| Crystal | Space group | Case | lab value | Theory | Remark | Result |
|---|---|---|---|---|---|---|
| hexagonal GaTe | P63/mmc | Be substituting for Te, 25% Be | - | r2SCAN+rVV10 | - | unit-cell parameter a 3.955 Å; c lattice constant 16.50 Å; mean dopant–neighbour distance over the 3 closest atoms 2.513 Å; lattice volume change on a per-atom basis -8.171 % |
| Fr5Br2I3 | C2/m, no. 12 | - | - | PET-MAD-S 1.6+D3(BJ) (machine-learned potential) | doubtful: it relaxed to a cell whose proportions differ from the given one's by over 8% | mean atomic volume 55.0 Å³ per atom |
| La3AuGa3Ge2 | P31m | Cd substituting for Au, 1 in 6 | - | HSE06 hybrid DFT | doubtful: it includes the strain energy of another functional's geometry | ΔE_sub 0.95 eV |
| intermetallic WRhPt | Imm2, no. 44 | (0 1 0) surface, thickness t = 9.7 Å | - | r2SCAN+SOC | - | DOS within ~0.2 eV of E_F 0.967 states/eV per atom |
| magnesium zinc oxide (MgZn2O3) | P-3m1, no. 164 | (11-20) surface, thickness t = 7.5 Å | MgZn2O3 (alloy, P63mc): band gap = 3.99 eV (film, optical transmission) | HSE06 hybrid DFT | - | calculated band-gap energy 2.02 eV |
| α-Sn | - | Ru_{Sn}, 1/32 substitution | - | OFR2 | doubtful: it includes the strain energy of another functional's geometry | ΔE_sub 1.97 eV |
| Ge4SeTe3 | Cm, no. 8 | Sb_{Te} (site 2 of 2), 1/9 substitution | - | TPSS | doubtful: it includes the strain energy of another functional's geometry | ΔE_sub 0.66 eV |
| W2TiMoS8 | P3m1 | Sb substituting for Mo, 1 in 4 | - | r2SCAN+rVV10+SOC | - | DOS within ~0.4 eV of E_F 0.205 states/eV per atom |